DFT (LDA) run on FeSi-type RuSi, uniaxial ε_[110] = +2.4%, ε_⊥ = 0 finished: calculated direct band gap = 0.271 eV; vs experiment: unstrained RuSi (P213): band gap 0.26 eV (electrical transport)
DFT (r2SCAN) run on lithium nitride (LiN3) [R-3m, no. 166], shear strain of +3.38% between the [0001] and [1-100] directions finished: calculated direct band gap = 4.516 eV
DFT (PBEsol) run on ordered In0.6Al0.4P0.6Sb0.4 [Imm2, no. 44], uniaxially strained by +0.5% along [100] finished: calculated direct band gap = 0.446 eV
hybrid DFT (HSE06) run on ordered RbI1.5Br0.5 [C2/m, no. 12] finished: calculated direct band gap = 2.934 eV
MS0 run on silver gallium telluride (AgGaTe2) [I-42d, no. 122], under 2 GPa finished: calculated direct band gap = 0.552 eV; vs experiment: AgGaTe2 (I-42d) at ambient pressure: band gap 1.32 eV
PBEsol0 run on ordered PbS0.25Se0.25Te0.5 [Imma, no. 74] finished: calculated direct band gap = 1.484 eV
DFT (PBEsol) run on yttrium silver selenide (YAgSe2) [C2/m, no. 12], using the YAgS2 cell parameters finished: calculated direct band gap = 1.319 eV
HSE06@PBE run on Ge2SiN4 [Fd-3m, no. 227], biaxially strained by -2.25% in the (001) plane finished: calculated direct band gap = 2.780 eV
AM05 run on Sc4As2Se3 [C2/m, no. 12] (remark: doubtful: the gap is so narrow that the bands may be crossed or inverted) finished: calculated direct band gap = 0.398 eV
DFT (PBEsol) run on niobium oxide (Nb2O5) [C2/m, no. 12], shear strain of +3% between the [001] and [010] directions finished: calculated direct band gap = 2.733 eV; vs experiment: unstrained Nb2O5 (orthorhombic, Pbam): band gap 3.5 eV
B3PW91 run on ordered Ga0.5Al0.5Se0.875S0.125 [P3m1, no. 156] finished: calculated direct band gap = 2.366 eV
HLE17 run on ordered Hf0.25Ti0.25Zr0.5S2 [C2, no. 5] finished: calculated direct band gap = 0.927 eV
DFT (r2SCAN) run on cadmium tantalum nitride (Cd2TaN3) [C2/m, no. 12], uniaxially strained by +1.6% along [100] finished: calculated direct band gap = 1.608 eV
DFT (r2SCAN) run on cadmium mercury zinc telluride (Cd2Hg3ZnTe6) [Cm, no. 8], under 4 GPa finished: calculated direct band gap = 0.479 eV
DFT (PBEsol) run on magnesium gallium oxide (Mg3Ga2O6) [R3m, no. 160] finished: calculated direct band gap = 2.603 eV
DD-r²SCANH run on C9H5F3MoO3 [P1, no. 1], under 8 GPa finished: calculated direct band gap = 5.504 eV
sX-LDA run on magnesium indium telluride (MgIn2Te4) [Ama2, no. 40] finished: calculated direct band gap = 0.910 eV
DD-RSH-CAM run on Mg4CdZnS6 [P2/m] finished: calculated direct band gap = 3.274 eV
MN12-SX run on SrCu2SiSe4 [I222, no. 23] finished: calculated direct band gap = 1.429 eV, median energy of optical transitions = 6.256 eV
hybrid DFT (HSE06) run on ordered Mg0.2Zn0.8S0.6Se0.4 [Imm2, no. 44] finished: calculated direct band gap = 2.954 eV
HSE06@PBE run on ordered WSe0.25Te1.75 [Pm, no. 6] finished: calculated direct band gap = 1.214 eV
hybrid DFT (HSE06) run on Mg3HgZnS5 [R3m], +1% biaxial strain in the (11-20) plane finished: calculated direct band gap = 2.182 eV, E_strain = 1.350 meV atom⁻¹, average of the two in-plane principal stresses (tension taken as positive) = 1.003 GPa
DFT (r2SCAN) run on Ag2SbAlTe4 [C2] finished: calculated direct band gap = 1.109 eV
r²SCAN0 run on lithium silver tantalum selenide (LiAg2TaSe4) [I-4, no. 82] finished: calculated direct band gap = 3.469 eV